Computed values

[LAK] cubic cadmium zirconate: theoretical VBM–CBM gap = 0.00 eV
[DFT (r2SCAN)] AgCuAl2 in Cm: theoretical VBM–CBM gap = 0.00 eV
[hybrid DFT (HSE06)] In4P3Sb in Amm2, +2.4% uniaxial strain along [010] (remark: doubtful: the step to a band edge, which was taken from another method's bands, may not hold here): theoretical VBM–CBM gap = 0.00 eV
[GW (G0W0 from PBE)] Al3PAs2 in I-4m2, -2.25% uniaxial strain along [100]: theoretical VBM–CBM gap = 1.96 eV
[DFT-PBE] ordered Si0.125Ge0.875 in Amm2, +3.6% shear deformation between [100] and [010]: theoretical VBM–CBM gap = 0.00 eV
[DFT-PBE] Ba3HfTi2O9 in P4mm, -3% uniaxial strain along [001]: theoretical VBM–CBM gap = 1.77 eV
[WC] t-platinum dibismuthide, ε_biax = -3% in the (0001) plane, all other strains zero: theoretical VBM–CBM gap = 0.00 eV; vs experiment: unstrained PtBi2 (trigonal layered, P31m): band gap 0 eV (metallic, no gap)
[r²SCANh] NaAuO2 in P-1, on the lattice of NaMnO2: theoretical VBM–CBM gap = 2.28 eV
[B3LYP] beta-manganese pyrovanadate in C2/m, (100) in-plane biaxial strain of +2%: theoretical VBM–CBM gap = 1.75 eV; vs experiment: unstrained Mn2V2O7 (beta, monoclinic thortveitite-like, C2/m): band gap 1.75 eV (powder, UV-vis diffuse reflectance)
[rSCAN] Pb2SnS2Se in Imm2, -2% uniaxial strain along [100]: theoretical VBM–CBM gap = 0.00 eV
[DFT (r2SCAN)] Au2BiCl in R3m: theoretical VBM–CBM gap = 0.00 eV
[DFT-PBE] In2AlAs2Sb in P3m1, at 6 GPa: theoretical VBM–CBM gap = 0.00 eV
[r²SCAN+rVV10+SOC] Ta5B6 in Cmmm: theoretical VBM–CBM gap = 0.00 eV
[DFT (LDA)] MoAl2 in I41/amd, P = 6 GPa: theoretical VBM–CBM gap = 0.00 eV; vs experiment: MoAl2 (phase not stated) at ambient pressure: band gap 0 eV (metallic, no gap)
[PBE+D3(BJ)] ordered WSe0.5Te1.5 in Pm: theoretical VBM–CBM gap = 0.00 eV
[DFT-PBEsol] Co3PtNi3 in R3m: theoretical VBM–CBM gap = 0.00 eV